Simulation summary

Compound & Space group & Case & Functional & Remark & Result & experimental value \\
\hline
Sn$_{2}$ScLiO$_{6}$ & #146 & ε_[0001] = +2.4%, uniaxial & HSE06 & - & mean transverse strain -0.571 % & - \\
In2AlGa3N6 & P1 & - & r2SCAN & without LO-TO splitting & highest zone-center phonon frequency 698 cm-1 & - \\
Al$_{2}$VHf & #139 & - & PBEsol & - & bulk modulus 131 GPa & - \\
HgGe2Sn2Te5 & Imm2 & - & HSE06 & - & volume 29.2 Å³/atom & - \\
Cu$_{2}$GeS$_{2}$Se & #44 & biaxial ε$_{∥}$ = -0.5%, (001) plane & HISS & doubtful & calculated band gap 1.28 eV & - \\
Pd$_{2}$W & #71 & - & PET-MAD-S 1.6 (machine-learned potential) & - & shear modulus (Hill average) 99.21 GPa; Young's modulus (Hill average) 260.1 GPa; Poisson's ratio (Hill average) 0.311; longitudinal speed of sound in a polycrystal 4.952 km/s; transverse speed of sound in a polycrystal 2.595 km/s; elastic Debye temperature 351.2 K & - \\
Na2PdO2 & Cmc21 & - & HLE17 & - & calculated smallest direct gap 2.190 eV & - \\
CuZr$_{2}$Hf & #123 & - & r2SCAN & - & density 8.817 g/cm³; mean distance to the nearest neighbour 2.928 Å; lattice constant a 3.171 Å; lattice constant c 7.950 Å; mean distance from the Cu site to its 12 nearest neighbours 2.961 Å & - \\
cubic spinel In$_{2}$CdO$_{4}$ & - & ε_[001] = +1%, uniaxial & HSE06 & - & density 6.935 g/cm³; mean distance to the nearest neighbour 2.183 Å; shortest distance from Cd to its first shell of neighbours 2.203 Å; longest distance from Cd to its first shell of neighbours 2.203 Å; mean transverse strain -0.391 % & unstrained In2CdO4 (spinel, Fd-3m): density 6.92 g/cm³ (powder) \\
Sr2CaNi3Si6 & C2/m & - & rVV10 & doubtful: it includes the strain energy of another functional's geometry & formation energy -0.48 eV/atom & - \\
In$_{4}$AsN$_{3}$ & #221 & - & r2SCAN & doubtful: the cell and its end members may not have kept one structure & energy of mixing from InN and InAs in the Fm-3m structure 423.4 meV/atom & - \\
hafnon (HfSiO$_{4}$) & - & - & SCAN+rVV10 & - & volume 10.6 Å³/atom & volume 10.73 Å³/atom (diffraction) \\